Computed values

Formula	Symmetry	Case	Theory	Remark	Result	observed
TiNb2Ca3O9	P-3m1, #164	-	MACE-MPA-0 (machine-learned potential)	-	lowest zone-center optical phonon frequency (negative if imaginary) -158.0 cm⁻¹	-
MoPt3	Pmmn	-	HSE06 hybrid DFT	-	average DOS within approximately ±0.2 eV of the Fermi level 0.535 states/eV per atom; arithmetic mean of the Voigt and Reuss shear moduli 109.3 GPa; Young's modulus (Voigt–Reuss–Hill average) 292.5 GPa; ν_VRH 0.338; longitudinal sound speed in the polycrystalline material 4.867 km s⁻¹; speed of sound (shear waves, polycrystal) 2.408 km s⁻¹	-
IrPt	Pm-3m	-	DFT (PBEsol)	-	ΔEf 0.42 eV atom⁻¹	-
La6GeTe3S2	C2/m, #12	-1.2% uniaxial deformation along [010]	PET-OMat-S (machine-learned potential)	-	energy difference ΔE with respect to the unstrained lattice 0.780 meV per atom; uniaxial stress (+ tensile, − compressive) -0.668 GPa	-
HfBaSe3	Amm2, #38	-	PET-MAD-S 1.6 (machine-learned potential)	-	lowest zone-center optical phonon frequency (negative if imaginary) 14.33 cm⁻¹	-
NiRhMo2	P4/mmm, #123	-	DFT (PBEsol)	-	Debye temperature (elastic) 490.9 K	-
AlGaIn2Sb4	R3m, #160	-	r2SCAN meta-GGA	doubtful: the gap is so narrow that the bands may be crossed or inverted	calculated Eg^dir 0.038 eV	-
PdSr3Ba	I4mm, #107	-	DFT (PBEsol)	-	elastic stiffness constant C33 21.72 GPa; elastic stiffness constant C44 9.53 GPa; ν_VRH 0.229; longitudinal sound speed in the polycrystalline material 2.804 km s⁻¹; speed of sound (shear waves, polycrystal) 1.663 km s⁻¹; Debye temperature (elastic) 154.3 K	-
HfRuRhIn	P42/mmc	-	r2SCAN meta-GGA	-	relative energy E_rel (reference: F-43m ordering) -3.362 meV per atom	-
AgBC4N4	P-43m, #215	at p = 6 GPa	r2SCAN meta-GGA	-	volume 16.9 Å³/atom	-
Cu6HfY2	P6/mmm, #191	-	DFT (PBEsol)	without LO-TO splitting	maximum zone-center phonon frequency (no LO-TO splitting) 261 cm⁻¹	-
Ga2NiFe4	R-3m, #166	under biaxial strain of -1.5% in the (0001) plane	DFT (PBEsol)	-	calculated band-gap energy 0.00 eV	-
AcLaTl2Te3Se	Pm	-	HSE06 hybrid DFT	-	volume 38.3 Å³/atom	-
MoMnBa2O6	Fm-3m, #225	-	r2SCAN meta-GGA	-	maximum site-projected spin moment 4.456 μ_B	ordered moment 3.87 μB (for Mn, 1.5 K, neutron powder diffraction)
AlGa4N2As3	Imm2, #44	-	PET-MAD-S 1.6 (machine-learned potential)	-	arithmetic mean of the Voigt and Reuss shear moduli 57.91 GPa; Young's modulus (Voigt–Reuss–Hill average) 146.0 GPa; ν_VRH 0.261; empirical Vickers hardness estimate 8.744 GPa; longitudinal sound speed in the polycrystalline material 5.774 km s⁻¹; speed of sound (shear waves, polycrystal) 3.285 km s⁻¹	-
LiHg2GaSe4	I-4	-	WC	-	elastic stiffness constant C13 39.66 GPa; elastic stiffness constant C33 57.39 GPa; elastic stiffness constant C44 17.68 GPa; ν_VRH 0.366; longitudinal sound speed in the polycrystalline material 3.170 km s⁻¹; speed of sound (shear waves, polycrystal) 1.456 km s⁻¹	-